| Crystal | Symmetry | System | measured | Method | Computed energy gap [eV] |
|---|---|---|---|---|---|
| 2H-YCuO2 | P63/mmc | +0.8% biaxial strain in the (10-10) plane | unstrained YCuO2 (phase not stated): optical gap 3.5 eV | DFT (PBEsol) | 2.7 |
| PbZnSe2 | R3m, #160 | - | - | r2SCAN+rVV10 | 0.9 |
| BaB2SiTe6 | P1, #1 | lattice fixed to that of BaB2SiSe6 | - | HSE06 hybrid DFT | 1.1 |
| AuCl | I41/amd, #141 | - | - | HSE06@PBE | 2.4 |
| BaPtNi | Imma, #74 | - | - | vdW-DF2 | 0.0 |
| Cs2CaCdP2 | P-4m2 | - | - | r2SCAN50 | 3.8 |
| LiAlO2 | I-42d, #122 | - | - | AM05 | 5.1 |
| Ge | - | - | - | HSE06 hybrid DFT | 0.8 |
| Sc3TaO7 | C2221, #20 | - | - | DD-PBE0 | 5.5 |
| CuAlHf2O6 | R3 | at 8 GPa | - | optB88-vdW | 1.8 |
| GdOF | P4/nmm, #129 | - | - | B3LYP | 4.3 |
| MgS2 | Pa-3 | -1% biaxial strain in the (001) plane | - | DFT-LDA | 2.2 |
| HfPt3S8 | P-3m1, #164 | +3% biaxial strain parallel to (0001), zero out-of-plane strain | - | HISS+SOC | 1.5 |
| Cr2Ni | Fmmm, #69 | - | - | DFT (PBEsol) | 0.0 |
| CsKBrI | R3m | - | - | HISS | 5.2 |
| Na2CdSnSeS3 | P1, #1 | - | - | DSH | 3.7 |
| CdHg2ZnTe4 | P-4m2, #115 | ε_biax = +2% in the (110) plane | - | evGW0@r2SCAN | 0.6 |
| Fr3CsPt2H4 | Amm2, #38 | +3% biaxial strain parallel to (100), zero out-of-plane strain | - | HISS | 2.2 |
| La4Cu2O | I4/mmm, #139 | - | - | HSE12s | 0.0 |
| ilmenite CdSnO3 | R-3, #148 | +0.75% strain applied along the [11-20] axis | unstrained CdSnO3 (ilmenite, R-3): band gap 3.07 eV | evGW0@r2SCAN | 2.7 |
| CsBr3 | P-1, #2 | - | - | GW (G0W0 from PBE) | 4.2 |
| Nowotny–Juza LiMgAs | - | - | - | HSE06 hybrid DFT | 2.0 |
| TiRhPdAg | Pmmm | - | - | HSE12 | 0.0 |
| Zr2AgCd | P4/mmm, #123 | - | - | HSE06 hybrid DFT | 0.0 |
| BaMgRh2N2 | P4/mmm | - | - | HSE06 hybrid DFT | 0.0 |
| ZrWSe2Te2 | P2/m | - | - | HSE06 hybrid DFT | 0.0 |
| MgY2SnO6 | R-3, #148 | - | - | r2SCAN meta-GGA | 4.9 |
| NaFeO6Cl | P312, #149 | - | - | HSE06 hybrid DFT | 3.0 |
| Na4PdPtH4 | Cmmm | - | - | DFT (PBEsol) | 0.0 |
| Ti3Cu2 | I4/mmm, #139 | under 4 GPa | - | HSE06 hybrid DFT | 0.0 |
| AuAlS2 | I-42d, #122 | - | - | HSE06 hybrid DFT | 1.9 |
| ScGe2 | Cmcm, #63 | +2% biaxial strain parallel to (001), zero out-of-plane strain | unstrained ScGe2 (Cmcm): band gap 0 eV (a metal, no gap) | HSE06 hybrid DFT | 0.0 |